First-principles data

When C49 ZrSi2 is calculated with DFT (r2SCAN), the formation energy per atom is -0.66 eV/atom. When it is measured, the formation enthalpy is -162 kJ/mol.

When orthorhombic V2Cr2C3 (space group Cmcm, no. 63) is calculated with DFT (r2SCAN), the formation energy per atom is -0.27 eV/atom.

When LaMoO4 (space group P21/c) is calculated with DFT (r2SCAN), the formation energy per atom is -2.81 eV/atom.

When tetragonal HoRu2Si2 (space group I4/mmm, no. 139) is calculated with DFT (r2SCAN), the formation energy per atom is -0.98 eV/atom.

We ran r2SCANh on rhombohedral K2Ta4O11 (space group R-3c, no. 167) and found that its formation energy per atom is -3.03 eV/atom.

We ran DFT (r2SCAN) on orthorhombic Fe5Ni3 (space group Cmmm, no. 65) and found that its formation energy per atom is -0.05 eV/atom.

We ran hybrid DFT (HSE06) on rhombohedral ordered In0.5Al0.5O (space group R-3m, no. 166) and found that its formation energy per atom is -2.22 eV/atom.

When byströmite (MgSb2O6) is calculated with r2SCANh, the formation energy per atom is -1.96 eV/atom. As measured, it has a formation enthalpy of -1743 kJ/mol, or -2.007 eV/atom (bystromite (tetragonal), powder, 298.15 K, high-temperature oxide melt solution calorimetry).